Simulation summary

SiO2 [Ibam], -2.4% biaxial strain in the (010) plane; HISS; calculated lowest direct band-gap energy E_dir 8.921 eV [measured: unstrained SiO2 (P42/mnm): optical gap = 8.75 eV (single crystal, 290 K, optical absorption threshold)]
MgHgS2 [Pmc21]; r2SCAN meta-GGA; calculated lowest direct band-gap energy E_dir 1.632 eV
CuSnAsSe [R3m], same cell size and shape as CuGeAsSe; HSE06 hybrid DFT (remark: doubtful); calculated lowest direct band-gap energy E_dir 0.446 eV
kesterite AgCuZnSnSe4; HSE06 hybrid DFT; calculated lowest direct band-gap energy E_dir 0.864 eV [measured: AgCuZnSnSe4 (alloy, I-4): band gap = 1.12 eV (film)]
beta-krypton(II) fluoride; evGW0@r2SCAN; calculated lowest direct band-gap energy E_dir 8.129 eV
LuSe2 [C2/m]; HSE06 hybrid DFT; calculated lowest direct band-gap energy E_dir 2.376 eV
CdHg2ZnTe4 [P3m1]; GW (G0W0 from HSE06); calculated lowest direct band-gap energy E_dir 0.762 eV
Cd2Sn2As2BiSb [C2]; rMS-RPBEl (remark: doubtful: the gap is so narrow that the bands may be crossed or inverted); calculated lowest direct band-gap energy E_dir 0.034 eV
Na2LiSe3 [Cm]; PBE0; calculated lowest direct band-gap energy E_dir 2.747 eV
LiSrSb [P4/nmm]; HSE06 hybrid DFT; calculated lowest direct band-gap energy E_dir 1.281 eV
RbBaSb [F-43m]; DFT-LDA; calculated lowest direct band-gap energy E_dir 1.167 eV
NbRhSn [F-43m], -0.75% uniaxial strain along [111]; WC; calculated lowest direct band-gap energy E_dir 0.836 eV
Hf2CN4 [P-3m1], -2% uniaxial strain along [0001]; HSE06 hybrid DFT; calculated lowest direct band-gap energy E_dir 3.714 eV; ΔE vs. the undeformed cell 4.624 meV atom⁻¹; uniaxial stress σ (positive in tension) -5.858 GPa
lead monosulfide [P21/m]; DD-RSH-CAM; calculated lowest direct band-gap energy E_dir 1.589 eV [measured: PbS (rocksalt, Fm-3m): smallest direct gap = 0.41 eV (300 K, direct)]
BaBi2S4 [R-3m]; B3LYP; calculated lowest direct band-gap energy E_dir 2.137 eV
Sr2ZnAsBi [P21/m], same cell size and shape as Sr2ZnPBi; r2SCAN meta-GGA; calculated lowest direct band-gap energy E_dir 0.571 eV